Calculated properties

Crystal  Symmetry  Case  experimental value  Theory  Remark  Result
SrGaSiH  P3m1  -1.2% biaxial strain in the (10-10) plane  -  PBEsol  without LO-TO splitting  highest phonon wavenumber at q = 0 (without LO–TO splitting) 1115 cm^-1
Pd8Zn3  C2/m  -  -  SevenNet-0 (machine-learned potential)  -  K_0 156 GPa
KInAs  C2/m  using the RbInAs cell parameters  -  MACE-MPA-0 (machine-learned potential)  -  G_H 6.24 GPa; E_Hill 16.78 GPa; ν_VRH 0.344; polycrystalline P-wave velocity 2.662 km s⁻¹; polycrystalline transverse sound velocity 1.297 km s⁻¹; Debye temperature from elastic wave velocities 133.7 K
NaBiSn2O6  P4/mmm  -  -  PBEsol  -  average electron effective mass 0.37 m0
Cs2NaInBr6  Fm-3m  -  -  PBEsol  -  ν_VRH 0.279; polycrystalline P-wave velocity 2.692 km s⁻¹; polycrystalline transverse sound velocity 1.490 km s⁻¹; Debye temperature from elastic wave velocities 152.6 K
InF3  R-3c  using the IrF3 cell parameters  -  PBEsol  -  average nearest-neighbor distance ⟨d_NN⟩ 2.044 Å; average of the 6 shortest interatomic distances from the In site 2.044 Å
RbLiGeF6  P312  -  -  PET-MAD-S 1.6 (machine-learned potential)  -  frequency of the lowest Γ-point optical mode (negative values denote imaginary frequencies) 68.33 cm^-1
Zr3CuN  Cmcm  -  -  r²SCAN  -  K_0 153 GPa
Rb2CdGeSe4  C2  -  -  PBEsol0  -  calculated energy band gap 2.39 eV
Ti7Mo  P4/mmm  -  -  MS0  -  mean atomic volume 17.1 Å3/atom
HfZr4CN4  R3m  -  -  r²SCAN  -  N(E) within ~0.2 eV of E_F 0.305 states/eV per atom
PtCu3Al4  P4/mmm  -  -  EAM (force field)  doubtful: it relaxed to a cell whose proportions differ from the given one's by over 8%  frequency of the lowest Γ-point optical mode (negative values denote imaginary frequencies) 65.32 cm^-1
ordered Al0.8In0.2P0.4Sb0.6  Imm2  uniaxial strain ε = +1.5% along [001]  -  PBEsol  -  mean atomic volume 26.5 Å3/atom
C20H20F6O4PS12  P-1  -  -  r²SCAN  -  N(E) within ~0.4 eV of E_F 0.068 states/eV per atom
B1 ZnO  -  uniaxial strain ε = -0.75% along [001]  unstrained ZnO (P63mc): volume = 11.90 Å³/atom (293 K, diffraction)  rigid-ion Morse (force field)  -  mean atomic volume 9.0 Å3/atom
YLuH2O2S2  Pm  -  -  LAK  doubtful: it includes the strain energy of another functional's geometry  ΔE_f -2.29 eV atom⁻¹
Y3As4  I-43d  -  -  HSEsol  -  calculated energy band gap 0.00 eV
MgVO3  R-3  FM ordering  MgVO3 (Cmmm): volume = 13.88 Å³/atom (diffraction)  r2SCAN+D3(BJ)-ATM  -  mean atomic volume 9.8 Å3/atom
Ag2HgSnSTe3  Cc  -  -  HISS  -  average electron effective mass 0.09 m0
Pt2PdCo3  P3m1  -  -  rMS-RPBEl  -  magnetic moment 1.09 μ_B/atom
Mn9Cd3CN2  P-3m1  -  -  SevenNet-0 (machine-learned potential)  -  K_0 116 GPa
Sr2OTe  P4/nmm  -  -  LDA  -  average electron effective mass 0.32 m0
FeAu2In  Pmmm  uniaxial strain ε = -1.5% along [100]  -  PBEsol  -  mean atomic volume 16.5 Å3/atom
YZn2Al  Cmcm  -  -  PET-OMAD-S (machine-learned potential)  without LO-TO splitting  highest phonon wavenumber at q = 0 (without LO–TO splitting) 293 cm^-1
FeO4  I-42m  using the RuO4 cell parameters  -  PET-OMat-S+D3(BJ) (machine-learned potential)  -  elastic stiffness constant C11 -0.89 GPa; elastic stiffness constant C12 -9.68 GPa; elastic stiffness constant C13 9.05 GPa; elastic stiffness constant C33 -26.97 GPa; elastic stiffness constant C44 -2.42 GPa
epsilon carbide (Fe3C)  -  under biaxial strain of -0.75% in the (0001) plane  unstrained Fe3C (Pnma): band gap = 0 eV (a metal, no gap)  MS0  -  calculated energy band gap 0.00 eV
Cu3AgIn5  I-4m2  -  -  r²SCAN  -  ΔE_f -0.02 eV atom⁻¹
MoRh3Al2  P4/mmm  uniaxial strain ε = +1.5% along [001]  -  r2SCAN-L  -  calculated energy band gap 0.00 eV
Fe2CoMn3  P2/m  -  -  PET-OMat-S (machine-learned potential)  not the ground state; without LO-TO splitting  highest phonon wavenumber at q = 0 (without LO–TO splitting) 259 cm^-1
ordered In0.625Al0.125Ga0.25P0.125As0.875  Pm  under biaxial strain of -4.5% in the (100) plane  -  GW (G₀W₀@HSE06)  -  calculated min. direct gap 0.864 eV
C10H14O4Pt  P-1  under biaxial strain of -0.8% in the (001) plane  -  r2SCAN+rVV10  -  average electron effective mass 2.38 m0
IrCo8  I4/mmm  P = 8 GPa  -  PBEsol  -  N(E) within ~0.2 eV of E_F 1.324 states/eV per atom; spin polarization P close to the Fermi level -38.38 %; largest local magnetic moment (spin contribution) 1.558 μB